DFT results

1. Sr3V2O8 (space group R-3m): HSE06 hybrid DFT calculated energy gap 5.23 eV [measured: optical gap 3.85 eV (rhombohedral, fundamental absorption boundary, optical absorption)]
2. Sn2GeSi (space group R3m): rSCAN volume 28.2 A^3/atom
3. MnFe2Pt4Ni5 (space group #47): SevenNet-l3i5 (machine-learned potential) E_f -0.21 eV atom⁻¹
4. TaSnS2 (space group #194), under biaxial strain of -1% in the (0001) plane: r2SCAN meta-GGA volume 20.6 A^3/atom [measured: unstrained TaSnS2 (P63/mmc): volume 20.49 Å³/atom (diffraction)]
5. Ga5AlP3As3 (space group #8), uniaxial strain ∥ [100]: +2%: HSE06@PBE calculated lowest direct bandgap 1.837 eV
6. AuCuSn2 (space group #164), under biaxial strain of -2.4% in the (10-10) plane: PET-MAD-S 1.6 (machine-learned potential) energy difference ΔE with respect to the unstrained lattice 8.695 meV atom⁻¹, avg. in-plane stress (+ = tension) -2.896 GPa
7. BaPbTi2O6 (space group #38), under biaxial strain of +0.75% in the (001) plane: DFT (PBEsol) longest center-to-vertex distance in the Ti coordination polyhedron 2.164 angstrom, strain perpendicular to the (001) plane -0.450 %
8. Mo2SeTe3 (space group Pm), -1% biaxial strain in the (001) plane: r²SCAN+D3(BJ) electronic density of states near the Fermi level (within about 0.4 eV) 0.278 states/eV per atom, energy difference ΔE with respect to the unstrained lattice 2.236 meV atom⁻¹, avg. in-plane stress (+ = tension) -1.546 GPa
9. η-AuSn4 (space group #68): DFT (PBEsol) electronic density of states near the Fermi level (within about 0.2 eV) 0.439 states/eV per atom
10. TaNbRu2Co2 (space group #44), uniaxial strain ∥ [010]: -1.5%: DFT (PBEsol) electronic density of states near the Fermi level (within about 0.2 eV) 1.339 states/eV per atom, energy difference ΔE with respect to the unstrained lattice 2.986 meV atom⁻¹, stress along the uniaxial loading direction (positive for tension) -4.515 GPa
11. Ni2GaBi (space group #31), under biaxial strain of +0.8% in the (001) plane: DFT (PBE) lattice constant a 4.080 angstrom, length of lattice vector b 6.278 angstrom, unit-cell edge length c 5.135 angstrom, D_calc 10.00 g/cm^3, mean nearest-neighbor separation 2.541 angstrom, shortest Ni–X distance (X in the first shell) 2.460 angstrom
12. GePbCSn (space group #25): revPBE electronic density of states near the Fermi level (within about 0.2 eV) 0.318 states/eV per atom, average Fermi velocity 6.763 10⁵ m/s
13. SnSSe, two-dimensional structure: LDA (VWN) calculated energy gap 0.77 eV
14. Li2Pb (space group Fd-3m): DFT-LDA volume 19.4 A^3/atom
15. ZnTe (space group F-43m), -3% biaxial strain in the (110) plane, other dimensions held: DFT (PBE) energy difference ΔE with respect to the unstrained lattice 19.28 meV atom⁻¹, avg. in-plane stress (+ = tension) -3.592 GPa
16. indium bismuthide (space group #129): WC bulk modulus K 40 GPa
17. YAl3N4 (space group #65): DFT (PBE) calculated lowest direct bandgap 1.754 eV
18. cubic BZO (space group #221), at a pressure of 4 GPa: r2SCAN meta-GGA volume 14.5 A^3/atom [measured: BaZrO3 (Pm-3m) at ambient pressure: volume 14.73 Å³/atom (diffraction)]
19. Ca3SiSe (space group #74), under biaxial strain of -3% in the (001) plane: HSE06@PBE calculated lowest direct bandgap 0.844 eV
20. Si5CGe4 (space group #160), +3% uniaxial deformation along [1-100], cell otherwise fixed: r2SCAN meta-GGA mean nearest-neighbor separation 2.277 angstrom, shortest C–X distance (X in the first shell) 2.019 angstrom, longest center-to-vertex distance in the C coordination polyhedron 2.393 angstrom
21. Li2TaNbO6 (space group R-3), -3% uniaxial strain along [11-20]: HSE06@PBE calculated energy gap 4.74 eV
22. Nb3ZrCN3 (space group #6), under biaxial strain of +1.2% in the (001) plane: DFT (PBEsol) volume 11.1 A^3/atom
23. Co4InP10 (space group #160): DFT (PBE) E_f -0.07 eV atom⁻¹
24. AgInPI (space group #160): r2SCAN meta-GGA electronic density of states near the Fermi level (within about 0.2 eV) 0.227 states/eV per atom, average Fermi velocity 5.224 10⁵ m/s